First-principles data

Calculations on Mg2SnSiN4 [C2] (at 8 GPa) with r2SCAN yield a longest Mg–X distance (X = first-shell neighbor) of 2.075 angstrom and a relative change in volume ΔV/V0 of -4.478 %.

With PBE, we obtain for CaZrAs2 [R-3m] an enthalpy of formation of -1.19 eV/atom.

With PBE, we obtain for Al₄CuNi₃ [R3̄m] (+2% equibiaxial strain in (0001), other strain components zero) a calculated band-gap energy of 0.00 eV.

Calculations on SiGe [I4̄m2] (ε_biax = -0.8% in the (001) plane) with HSE06@PBE yield a calculated direct band gap of 1.163 eV.

With PET-OMat-S (machine-learned potential), we obtain for V₂Ta₅C₆Si [R3m] a volume of 11.5 Å³ per atom.

With PBE, we obtain for Ni₂FeMn [Pmmm] (ε_biax = -1% in the (100) plane) a longest Mn–X distance (X = first-shell neighbor) of 2.647 angstrom and an out-of-plane strain ε⊥ for the (100) orientation of 0.799 %.

Calculations on osbornite (TiN) (ε_biax = -0.75% in the (110) plane) with PET-OMat-S (machine-learned potential) yield a minimum optical phonon frequency ω_min at the Γ point (imaginary modes negative) of 488.2 cm⁻¹.

With LDA, we obtain for LuRu3B2 [P6/mmm] (+3% biaxial strain in the (0001) plane, other dimensions held) a calculated band-gap energy of 0.00 eV. Experiment gives unstrained LuRu3B2 (P6/mmm) a band gap of 0 eV (a metal, no gap).

Calculations on Cs3CuO [P63/mmc] (+0.5% uniaxial strain along [1-100]) with PBEsol yield a ΔE vs. the undeformed cell of -0.050 meV atom⁻¹.

With GW (G₀W₀@PBE), we obtain for t-HfO₂ (at a pressure of 4 GPa) a calculated direct band gap of 6.443 eV. Experimentally, HfO2 (monoclinic, P21/c) at ambient pressure has a smallest direct gap of 5.61 eV (powder, 300 K, diffuse reflectance).

With vdW-DF-C09, we obtain for Zn₂CdCaO₄ [Amm2] (ε_biax = +3% in the (010) plane) a directionally averaged hole effective mass (harmonic mean) of 0.528 m_0, a ΔE vs. the undeformed cell of 13.82 meV atom⁻¹ and an average in-plane stress (tensile positive) of 5.080 GPa.

With SevenNet-0+D3(BJ) (machine-learned potential), we obtain for GeSi₅N₈ [Pm] (ε_biax = -2.4% in the (001) plane) a volume of 10.4 Å³ per atom.

Calculations on NbPbSr₂O₆ [P4/mmm] with MACE-MPA-0 (machine-learned potential) yield a volume of 15.4 Å³ per atom.

Calculations on galena (PbS) [Fm-3m] with r2SCAN yield a volume of 26.7 Å³ per atom. When PbS (Fm-3m) is measured, the volume is 25.98 Å³/atom (200 K, diffraction).

Calculations on VTiS₂Se₂ [P2/m] with PBE+D3(BJ) yield a ρ_calc of 4.871 g/cc, a ⟨dNN⟩ of 2.407 angstrom, a cell parameter a of 5.741 angstrom, a b-axis length of 3.310 angstrom, a unit cell dimension c of 5.757 angstrom and a lattice parameter β (conventional cell) of 91.26 deg.

With PBE, we obtain for inverse spinel Ga₂MgO₄ [Imma] (-2.4% [010] uniaxial strain) an effective mass of electrons of 0.25 m_0.

With LAK, we obtain for Cu₂NiCo [R3̄m] a net magnetic moment μ of 0.63 μ_B/atom.

Calculations on Ti₂Pt [Immm] with PBEsol yield an average DOS within approximately ±0.4 eV of the Fermi level of 1.494 states/eV per atom and a highest Γ-point phonon frequency of the simulation cell of 255.6 cm⁻¹.

With PBEsol, we obtain for NbZr₂HfO₈ [P4̄m2] a cell parameter a of 3.562 angstrom, a unit cell dimension c of 10.20 angstrom, a ρ_calc of 7.463 g/cc, a ⟨dNN⟩ of 2.061 angstrom, a minimum first-shell distance around Zr of 2.069 angstrom and a longest Zr–X distance (X = first-shell neighbor) of 2.070 angstrom.

With PET-OMat-S (machine-learned potential), we obtain for CrNiO₃ [R3] (remark: doubtful) a C44 of 74.90 GPa, an isotropic Poisson ratio (VRH) of 0.325, an isotropic aggregate VP of 7.213 km/s, an isotropic aggregate VS of 3.675 km/s and a Debye temperature from elastic constants of 570.2 K.

With r2SCAN, we obtain for Mn₂TiB₆ [R3̄m] a net magnetic moment μ of 0.63 μ_B/atom.

With LDA, we obtain for MnCdSe₂ [R3̄m] a volume of 20.1 Å³ per atom.

Calculations on Al₂S₃ [R3̄c] (ε_biax = +3% in the (0001) plane) with PBE (remark: without LO-TO splitting) yield an ω_max(Γ) of 374 cm⁻¹.

Calculations on a sheet of Ba2SnGeTe4 with LDA yield a ⟨dNN⟩ of 3.012 angstrom, a thickness t measured between outermost atomic centres of 9.872 angstrom, a cell parameter a of 4.493 angstrom, a b-axis length of 4.848 angstrom and a d_avg (Te site to first-shell neighbours) of 3.207 angstrom.

Calculations on cubic perovskite BiAlO3 [Pm-3m] (started as R-3m) with WC (remark: doubtful: it includes the strain energy of another functional's geometry) yield an energy difference ΔE with respect to the Pm3̄m phase of -0.01 meV atom⁻¹.

With r2SCAN, we obtain for Pt2CuIn [P4/mmm] (remark: doubtful: it includes the strain energy of another functional's geometry) an enthalpy of formation of -0.42 eV/atom.

Calculations on SC16 GaAs (ε_biax = -1.5% in the (111) plane) with PBE+D3(BJ) yield a calculated band-gap energy of 0.00 eV. In experiments on unstrained GaAs (phase not stated), the band gap is 1.43 eV (E0 gap).

With LDA, we obtain for HfVWN3 [P3m1] (at 4.5 GPa) (remark: doubtful: the cell's symmetry or starting geometry may have kept it from a lower structure) a calculated band-gap energy of 0.00 eV.

Calculations on Ga2PAs [P3m1] (at 1.5 GPa) with PBEsol yield a minimum optical phonon frequency ω_min at the Γ point (imaginary modes negative) of 60.02 cm⁻¹.

With MACE-MPA-0 (machine-learned potential), we obtain for CuGaSn2O6 [R3] a C44 of 37.72 GPa, an isotropic Poisson ratio (VRH) of 0.348, an isotropic aggregate VP of 5.747 km/s, an isotropic aggregate VS of 2.774 km/s and a Debye temperature from elastic constants of 408.3 K.

With rigid-ion Morse (force field), we obtain for Zr₂SrBaO₆ [Amm2] (remark: doubtful) a GH of 101.7 GPa, a VRH-averaged elastic modulus E of 256.9 GPa, an isotropic Poisson ratio (VRH) of 0.263, an isotropic aggregate VP of 7.428 km/s, an isotropic aggregate VS of 4.211 km/s and a Debye temperature from elastic constants of 570.7 K.

With SevenNet-0 (machine-learned potential), we obtain for Sn₂ZnMgO₆ [R3] (ε_biax = +2% in the (112̄0) plane) a volume of 12.1 Å³ per atom.